DFT results

Task: estimate the r²SCAN+D4 result for CBr3F (space group Pnma).
Answer: density 3.42 g/cm³ and energy above competing phases 194 meV/atom

Q: What does r2SCAN give for defect pyrochlore TlTaO3?
A: The share of Tl s in the valence edge is 33 %.

Task: estimate the HSE06 result for CaCdB2O5 (space group Pc).
Answer: calculated least direct gap 4.94 eV

Task: estimate the r²SCAN+rVV10 result for Cs2PbF6 (space group Fm-3m).
Answer: density 5.20 g/cm³, energy above competing phases 40 meV/atom and cohesive energy 3.77 eV/atom

Q: What does r²SCAN fit to orders, mean field give for Sr2CrRuO6 (space group R-3) (transition: Curie)?
A: The mean-field Curie temperature by the fit to orders is 1029 K.

Q: What does r2SCAN give for CoMnS2 (space group I-42d)?
A: The density is 3.80 g/cm³ and the cohesive energy is 4.27 eV/atom.

Q: What does DD-RSH-CAM with spin-orbit coupling give for RbSrBi (space group P4/nmm)?
A: The calculated excess of the least direct gap over the band gap by DD-RSH-CAM is 0.00 eV.

Task: estimate the r2SCAN result for Th(SO4)2 (space group I-4m2).
Answer: bulk modulus 98 GPa

Q: What does r²SCAN+U give for NaFe2F6 (space group P1) (remark: the magnetic order is undecided)?
A: The largest atomic moment is 4.07 μB, the magnetisation is 0.82 T and the lead of parallel spins over the best other order is 0.0 meV per magnetic atom.

Q: What does r2SCAN give for CsLiMgSn (space group Pmn2_1)?
A: The formation energy is -0.32 eV per atom.

Q: What does r²SCAN+rVV10 give for KTlAu2Se4 (space group P4/m)?
A: The formation energy is -0.46 eV per atom.

Task: estimate the r²SCAN+rVV10 result for ordered YSb0.5As0.5 (space group P6_3/mmc).
Answer: density 5.71 g/cm³, energy above competing phases 48 meV/atom, cohesive energy 5.21 eV/atom and states at Fermi level 0.14 per eV per atom

Task: estimate the PBE result for Si9H (space group R-3m).
Answer: calculated band gap 0.75 eV
In experiments on Si0.9H0.1 (alloy, amorphous), the optical gap is 1.7 eV (film, hydrogenated amorphous silicon, intrinsic, about 10% H).

Q: What does r²SCAN+U give for CaFeO3 (space group Pnma)?
A: The largest atomic moment is 3.48 μB, the magnetisation is 0.87 T, the size of the spin polarisation at Fermi level is 100 % and the lead of parallel spins over the best other order is 15 meV per magnetic atom.
In experiments on CaFeO3 (Pnma), the ordered moment is 3.5 μB (for Fe, the larger of two Fe moments, in a spiral model, at 15 K, by neutron diffraction, on a powder).

Q: What does r2SCAN give for Ca(OH)2·H2O (space group Pm)?
A: The density is 2.20 g/cm³, the energy above competing phases is 32 meV/atom and the cohesive energy is 4.11 eV/atom.

Q: What does optB86b-vdW give for PdSiS3 (space group C2/m)?
A: The formation energy is -0.56 eV per atom.